Calculated properties

We ran DFT (LDA) on MnFe2Ni3 in P4/mmm, No. 123 and found that its calculated band gap is 0.00 eV.
When TiVB4 in P6/mmm, No. 191 (superlattice with 1/1 periodicity) is calculated with optB88-vdW, the calculated band gap is 0.00 eV.
When BaAu2In in R-3m is calculated with hybrid DFT (HSE06), the calculated band gap is 0.00 eV.
When TaSe2H in Cm is calculated with TASK, the calculated band gap is 2.33 eV.
When SrCaCdAsSb in Cmc21, No. 36 (ε_[100] = +2%, uniaxial) is calculated with hybrid DFT (HSE06), the calculated band gap is 1.21 eV.
When TaNi4 in I4/m is calculated with DFT (LDA), the calculated band gap is 0.00 eV.
We ran DD-RSH-CAM on Be3Cd3Se2Te4 in P3m1, No. 156 and found that its calculated band gap is 1.41 eV.
We ran hybrid DFT (HSE06) on MoNi5 in P-1, No. 2 and found that its calculated band gap is 0.00 eV.
Measurements on Ba2V2O7 (P-1) find a band gap of 3.09 eV (powder, UV-visible absorption edge). When barium pyrovanadate (Ba2V2O7) in C2/m, No. 12 is calculated with hybrid DFT (HSE06), the calculated band gap is 4.88 eV.
When Cu2SiO3 in Cmc21, No. 36 (under biaxial strain of -1.6% in the (100) plane) is calculated with CAM-B3LYP, the calculated band gap is 6.10 eV.
We ran DFT (PBEsol) on In3Ga5P2As6 in R3m, No. 160 (+1.6% (0001) biaxial strain, out-of-plane dimension fixed) and found that its calculated band gap is 0.00 eV.
In experiments on Y2O3 (Ia-3), the optical gap is 5.61 eV (polycrystal, Tauc analysis of the UV absorption edge). We ran MS-PBEl on yttrium oxide (Y2O3) in P63/mmc, No. 194 and found that its calculated band gap is 3.87 eV.
We ran vdW-DF3-opt1 on ZrIr2Li in P4/mmm, No. 123 (at the lattice parameters of ZrIr2Zn) and found that its calculated band gap is 0.00 eV.
We ran hybrid DFT (HSE06) on Na4AuIBrCl in P2/m, No. 10 (ε_[001] = +0.8%, uniaxial) and found that its calculated band gap is 2.85 eV.
When Cs2Cd2SPo2 in C2/m, No. 12 (ε_[001] = +3%, uniaxial) is calculated with B1WC, the calculated band gap is 1.77 eV.
As measured, GaAs0.6P0.4 (alloy, F-43m) has a band gap of 1.91 eV (300 K). We ran hybrid DFT (HSE06) on Ga5P2As3 in Imm2, No. 44 and found that its calculated band gap is 1.93 eV.
When HgBeZn2S2Se2 in P2, No. 3 (sheared by +3% between the [001] and [010] axes) is calculated with DD-RSH-CAM, the calculated band gap is 2.48 eV.
When CuAg2Al3S6 in C2 is calculated with hybrid DFT (HSE06), the calculated band gap is 2.61 eV.
When TaW4 in R-3m (+2% biaxial strain in the (11-20) plane, other dimensions held) is calculated with DFT (PBEsol), the calculated band gap is 0.00 eV.
When SrAuSb in F-43m, No. 216 is calculated with DFT (PBEsol), the calculated band gap is 0.00 eV.
We ran rVV10 on La2IrNi in R3m, No. 160 and found that its calculated band gap is 0.00 eV.
We ran PBE0 on Sc2AlN3 in I4/mmm, No. 139 and found that its calculated band gap is 2.04 eV.
When VPbO2 in R-3m (+2% uniaxial strain along [11-20]) is calculated with hybrid DFT (HSE06), the calculated band gap is 0.00 eV.
When CaNi4S6O2 in R-3m, No. 166 is calculated with hybrid DFT (HSE06), the calculated band gap is 0.00 eV.